Simulation summary

θ-CuAl₂; rev-vdW-DF2; density of states within about 0.2 eV of the Fermi energy 0.335 states/eV per atom
spinel Ni₂CoO₄ [Fd3̄m]; PBE+U; largest on-site spin moment 3.080 Bohr magnetons
Cs2In2Fe2O7 [P-31m]; PBE+U; volume per atom 15.4 Å³/atom
intermetallic YFe₄Al₈ [I4/mmm]; PET-OMat-S (machine-learned potential); heat of formation -0.43 eV per atom
W6AlSiC4 [P-6m2]; DFT (r2SCAN); volume per atom 12.2 Å³/atom
GaN [P63/mmc]; PET-MAD-S 1.6 (machine-learned potential); volume per atom 9.7 Å³/atom [expt.: GaN (P63mc): volume 11.52 Å³/atom (diffraction)]
intermetallic CoPtAl₅ [Cm], lattice fixed to that of CoNiAl₅; DFT (PBEsol); calculated VBM–CBM gap 0.00 eV
lead zinc iodide PbZnI₄ [P3m1]; PET-OMat-S+D3(BJ) (machine-learned potential); second-order elastic constant C44 5.47 GPa; ν_VRH 0.354
YCrO3 [Pnma], spins alternating (110) planes; AM05; largest on-site spin moment 2.516 Bohr magnetons [expt.: YCrO3 (orthorhombic perovskite, Pnma): ordered moment 3 μB (for Cr, neutron diffraction)]
barium strontium lead oxide BaSrPb₂O₆ [Fm3̄m]; DFT (PBEsol); incompressibility 120 GPa
intermetallic Li₂AgPb [F4̄3m]; DFT-LDA; density of states within about 0.2 eV of the Fermi energy 0.253 states/eV per atom; average electron speed at the Fermi level 10.58 10⁵ m/s; isotropic shear modulus μ (Hill approximation) 21.28 GPa; polycrystalline Young's modulus (Hill) 56.44 GPa; second-order elastic constant C11 63.48 GPa; second-order elastic constant C12 49.43 GPa
scandium copper sulfide ScCuS₂ [P3m1], at 6 GPa; DFT (PBE); calculated smallest direct gap 1.521 eV [expt.: ScCuS2 (P3m1) at ambient pressure: smallest direct gap 2.3 eV (optical absorption)]
AuSn8Sb [C222], +1.5% biaxial strain in the (100) plane; DFT (PBE); mean in-plane stress (negative in compression) 0.827 GPa
Al₄In₃P₃As₄ [R3m], at 1.5 GPa; DFT (PBEsol); change in cell volume -2.058 %
LaH₂F [P6/mmm], under uniaxial strain of -1% in the [112̄0] direction; DFT (r2SCAN); volume per atom 17.5 Å³/atom
indium tin telluride InSnTe₂ [P4/mmm], (001) plane strained biaxially by +0.5%; DFT (r2SCAN); calculated VBM–CBM gap 0.00 eV